Task: estimate the mBJ result for tetragonal silicon disulfide.
Answer: computed energy gap 4.17 eV

Q: What does DFT-PBEsol give for aluminum (Al)?
A: The mean atomic volume is 16.1 Å^3/atom.
Experimentally, it has a volume of 16.60 Å³/atom (diffraction).

Task: estimate the rev-vdW-DF2 result for tetragonal In1 N2 Y1 (#123) (remark: doubtful: the pseudopotential, basis or grid may have caused an error).
Answer: highest Γ-point phonon frequency of the simulation cell 525.5 cm⁻¹

Task: estimate the DFT-PBEsol result for the (001) face of cubic ordered Sc$_{0.5}$Ga$_{0.5}$N (#227) (thickness t = 4.4 Å).
Answer: ionisation energy 4.21 eV

Task: estimate the BLYP+D3 result for a neutral Ge vacancy in beta-Ge3N4 (P63/m) (28-atom cell, Ge-rich) (remark: doubtful: it includes the strain energy of another functional's geometry).
Answer: defect formation enthalpy ΔH$_{f}$ 7.48 eV

Q: What does GFN1-xTB (tight binding) give for monoclinic Al2 As1 Ga4 P5 (#8)?
A: The bulk modulus B is 66 GPa.

Q: What does DFT-PBE give for the (001) surface of Ni (Fm-3m) (10.6 Å film)?
A: The spin polarization around the Fermi energy is -80.54 % and the max. atomic spin moment m$_{s}$ is 0.760 μ_B.

Q: What does DFT-PBE give for cubic Cl2 F6 Ru1 V1 (#225) (remark: doubtful: a missing or small moment may come from starting with too little spin, or none)?
A: The length of lattice vector a is 8.014 angstrom.

Task: estimate the DFT-PBE result for a neutral Ni monovacancy (VNi) (next to 3 Fe, 3 Ni and 6 Pt) in monoclinic Fe1 Ni1 Pt1 (#8) (36-site supercell).
Answer: avg. 1NN radial relaxation around the defect (+ outward, − inward) -0.020 angstrom and max. displacement of host atoms 0.065 angstrom

Task: estimate the optB86b-vdW result for the (110) face of tetragonal Ge1 Si1 W1 (#107) (thickness t = 11.6 Å).
Answer: work function 4.55 eV

Q: What does DFT (LDA) give for I incorporated on the Se sublattice (ISe) (site 3 of 4) in trigonal ordered Hf$_{0.75}$Zr$_{0.25}$Se$_{2}$ (#164) (1 in every 24 substituted) (remark: doubtful: it includes the strain energy of another functional's geometry)?
A: The energy of substitution is 0.02 eV.

Task: estimate the TPSS result for N incorporated on the O sublattice (NO) in anatase titanium dioxide (biaxial ε$_{∥}$ = +2.4% on (001), 25% N).
Answer: net μ$_{spin}$ per cell 1 μ_B and max. atomic spin moment m$_{s}$ 0.515 μ_B

Q: What does DFT-r2SCAN give for a neutral Al monovacancy (VAl) (site 2 of 3) in trigonal ordered Ga$_{0.5}$Al$_{0.5}$As (#156) (48-site supercell) (remark: doubtful: the moment doesn't fit the electron count, so bands are partly filled on this k-mesh)?
A: The net μ$_{spin}$ per cell is 1.163 μ_B and the max. atomic spin moment m$_{s}$ is 0.225 μ_B.

Task: estimate the DFT-PBE result for the (100) face of polar orthorhombic zirconia (thickness t = 7.9 Å).
Answer: electron affinity χ 3.59 eV
As measured, ZrO2 (phase not stated) has an electron affinity of 2.5 eV.

Task: estimate the r2SCAN+D3(BJ) result for Zr incorporated on the Y sublattice (ZrY) in y-yttrium disilicate (1 in every 8 substituted).
Answer: net μ$_{spin}$ per cell 1 μ_B and max. atomic spin moment m$_{s}$ 0.430 μ_B

Task: estimate the PBE+D3 result for Sb substituting for Si in CdZnSiO4 (I212121) (1 in 4) (remark: doubtful: it includes the strain energy of another functional's geometry).
Answer: energy of substitution 6.00 eV